When Cs3As (P63cm) is measured, the volume is 46.77 Å³/atom (293 K, diffraction). With vdW-DF2, we obtain for hexagonal Cs<sub>3</sub>As (space group P6<sub>3</sub>cm) an atomic volume of 53.4 A^3/atom.
Measurements on Be3Mn4Si3O12S (P-43n) find a volume of 12.14 Å³/atom (diffraction). With vdW-DF-cx, we obtain for helvine (Be<sub>3</sub>Mn<sub>4</sub>Si<sub>3</sub>O<sub>12</sub>S) an atomic volume of 12.2 A^3/atom.
Calculations on C14 HfAl<sub>2</sub> (space group P6<sub>3</sub>/mmc) with MS2 yield an atomic volume of 16.9 A^3/atom.
When Li2SiO3 (Cmc21) is measured, the volume is 9.83 Å³/atom (298 K, diffraction). With PBE0, we obtain for orthorhombic Li<sub>2</sub>SiO<sub>3</sub> (space group Cmc2<sub>1</sub>) an atomic volume of 9.8 A^3/atom.
Experimentally, LiZnNbO4 (P4322) has a volume of 11.07 Å³/atom (293 K, diffraction). With r2SCANh, we obtain for tetragonal spinel LiZnNbO<sub>4</sub> an atomic volume of 10.9 A^3/atom.
In the lab, La5Si3 (I4/mcm) shows a volume of 28.05 Å³/atom (diffraction). Calculations on tetragonal La<sub>5</sub>Si<sub>3</sub> (space group I4/mcm) with r2SCAN+rVV10 yield an atomic volume of 27.9 A^3/atom.
Calculations on tetragonal EuWO<sub>4</sub> (space group I4<sub>1</sub>/a) with r2SCAN+D4 yield an atomic volume of 14.0 A^3/atom.
Experimentally, Li2ZnGe (F-43m) has a volume of 14.28 Å³/atom (diffraction). Calculations on cubic Li<sub>2</sub>ZnGe (space group F-43m) with LDA yield an atomic volume of 13.3 A^3/atom.
Experiment gives IrSi3 (P63mc) a volume of 13.57 Å³/atom (diffraction). Calculations on hexagonal IrSi<sub>3</sub> (space group P6<sub>3</sub>mc) with RPBE yield an atomic volume of 16.1 A^3/atom.
In experiments on Cs (Im-3m), the volume is 111.66 Å³/atom (78 K, diffraction). Calculations on fcc Cs with B3LYP yield an atomic volume of 124.5 A^3/atom.
As measured, Tl2Ba2CaCu2O8 (I4/mmm) has a volume of 14.52 Å³/atom (diffraction). With AM05, we obtain for Tl-2212 (Tl<sub>2</sub>Ba<sub>2</sub>CaCu<sub>2</sub>O<sub>8</sub>) an atomic volume of 14.7 A^3/atom.
In experiments on ErPt2 (Fd-3m), the volume is 18.11 Å³/atom (diffraction). Calculations on cubic ErPt<sub>2</sub> (space group Fd-3m) with PBE0 yield an atomic volume of 18.2 A^3/atom.
In the lab, Hf5Sn3 (P63/mcm) shows a volume of 21.79 Å³/atom (diffraction). With rev-vdW-DF2, we obtain for hexagonal Hf<sub>5</sub>Sn<sub>3</sub> (space group P6<sub>3</sub>/mcm) an atomic volume of 21.6 A^3/atom.
Experimentally, HoCoO3 (Pnma) has a volume of 10.27 Å³/atom (diffraction). With PBEsol, we obtain for HoCoO3 (space group Pnma) an atomic volume of 10.0 A^3/atom.
When Ba3Ta2Se9 (P21/c) is measured, the volume is 28.37 Å³/atom (273 K, diffraction). Calculations on Ba3Ta2Se9 (space group P21/c) with PBE+D3 yield an atomic volume of 27.8 A^3/atom.
In the lab, K2SiO3 (P21/c) shows a volume of 16.80 Å³/atom (diffraction). Calculations on K2SiO3 (space group P21/c) with LDA yield an atomic volume of 15.7 A^3/atom.
In experiments on CeCu2Si2 (I4/mmm), the volume is 16.59 Å³/atom (198 K, diffraction). Calculations on CeCu2Si2 (space group I4/mmm) with rev-vdW-DF2 yield an atomic volume of 16.2 A^3/atom.
Experimentally, TbB4 (P4/mbm) has a volume of 10.25 Å³/atom (diffraction). Calculations on tetragonal TbB<sub>4</sub> (space group P4/mbm) with LDA yield an atomic volume of 9.8 A^3/atom.
Measurements on NiCl2 (R-3m) find a volume of 20.31 Å³/atom (diffraction). Calculations on CdCl2-type NiCl<sub>2</sub> with vdW-DF3-opt2 yield an atomic volume of 19.2 A^3/atom.
Measurements on CsB3O5 (P212121) find a volume of 13.49 Å³/atom (diffraction). Calculations on CsB3O5 (space group P212121) with vdW-DF3-opt2 yield an atomic volume of 13.3 A^3/atom.
As measured, BaSO4 (Pnma) has a volume of 14.44 Å³/atom (293 K, diffraction). With AM05, we obtain for baryte (BaSO<sub>4</sub>) an atomic volume of 14.6 A^3/atom.
Experimentally, NaBF4 (Cmcm) has a volume of 12.11 Å³/atom (diffraction). With RPBE, we obtain for ferruccite (NaBF<sub>4</sub>) an atomic volume of 14.1 A^3/atom.
As measured, CsYTe3O8 (R-3) has a volume of 17.48 Å³/atom (298 K, diffraction). Calculations on CsYTe3O8 (space group R-3) with r2SCAN+rVV10 yield an atomic volume of 17.0 A^3/atom.
Measurements on Cu3NbS4 (P-43m) find a volume of 20.80 Å³/atom (294 K, diffraction). With vdW-DF-cx, we obtain for sulvanite Cu<sub>3</sub>NbS<sub>4</sub> an atomic volume of 20.0 A^3/atom.
In experiments on TlInTe2 (I4/mcm), the volume is 32.38 Å³/atom (diffraction). Calculations on tetragonal TlInTe<sub>2</sub> (space group I4/mcm) with PBEsol yield an atomic volume of 31.5 A^3/atom.
Calculations on tetragonal BaCuSeF (space group P4/nmm) with PBE yield an atomic volume of 20.9 A^3/atom.
When FeTe (P63/mmc) is measured, the volume is 17.67 Å³/atom (diffraction). Calculations on tetragonal FeTe with PBE+U yield an atomic volume of 32.9 A^3/atom.
With r2SCANh, we obtain for B20 CoSi an atomic volume of 10.4 A^3/atom.
In the lab, SnS (Pnma) shows a volume of 24.19 Å³/atom (diffraction). With rev-vdW-DF2, we obtain for α-SnS (space group Pnma) an atomic volume of 24.6 A^3/atom.
When VIr (Cmmm) is measured, the volume is 13.67 Å³/atom (diffraction). Calculations on α-VIr (space group Cmmm) with r2SCAN0 yield an atomic volume of 13.6 A^3/atom.
Measurements on HfO2 (P21/c) find a volume of 11.53 Å³/atom (diffraction). With vdW-DF3-opt2, we obtain for m-HfO<sub>2</sub> an atomic volume of 11.5 A^3/atom.
In the lab, Na3PS4 (P-421c) shows a volume of 21.44 Å³/atom (300 K, diffraction). With BLYP, we obtain for tetragonal Na3PS4 (space group P-421c) an atomic volume of 23.4 A^3/atom.